Simulation summary

AlGa3As4 (space group P3m1, No. 156), -0.75% uniaxial deformation along [0001] by PBEsol (remark: without LO-TO splitting) → highest phonon wavenumber at q = 0 (without LO–TO splitting) 367 cm^-1
Sn2ZrSr3O9 (space group Cmmm, No. 65), under biaxial strain of +1% in the (010) plane by rigid-ion Morse (force field) → cell volume per atom 14.0 A^3/atom
GaInNSb (space group P3m1, No. 156), under biaxial strain of +0.5% in the (0001) plane by PBEsol → lattice constant a 3.890 Å, unit cell dimension c 6.580 Å, mass density 6.168 g cm⁻³, average nearest-neighbour interatomic distance 2.186 Å, shortest center-to-vertex distance in the N coordination polyhedron 1.932 Å, first-shell N bond distance (max.) 1.932 Å
Zn5CdS3Se3 (space group Cm, No. 8), under biaxial strain of +3% in the (100) plane by GLLB-SC → computed Eg 2.36 eV
Ni3Pt3Fe2 (space group P4mm, No. 99) by MACE-MPA-0 (machine-learned potential) → c44 124.3 GPa, Poisson's ratio (Hill) 0.311, vL (polycrystal) 5.081 km s⁻¹, polycrystalline transverse sound velocity 2.662 km s⁻¹, ΘD (elastic) 374.9 K
Ni3PtGe2Si2 (space group Pm, No. 6), under biaxial strain of -0.75% in the (001) plane by LDA → N(E) within ~0.2 eV of EF 0.319 states/eV per atom
cobalt monoaluminide (CoAl) (space group P213, No. 198) by r2SCAN → mass density 5.998 g cm⁻³, average nearest-neighbour interatomic distance 2.358 Å, lattice constant a 4.565 Å, mean distance between the aluminum site and the 13 closest atoms 2.620 Å; vs lab value: CoAl (B2, Pm-3m): density = 6.14 g/cm³ (from lattice parameters)
wurtzite gallium(III) arsenide (space group P63mc, No. 186), +1.2% uniaxial deformation along [0001] by MACE-MPA-0 (machine-learned potential) (remark: without LO-TO splitting) → highest phonon wavenumber at q = 0 (without LO–TO splitting) 244 cm^-1; vs lab value: GaAs (P63mc): highest zone-centre phonon = 267 cm⁻¹ (nanostructure, Raman scattering at room temperature)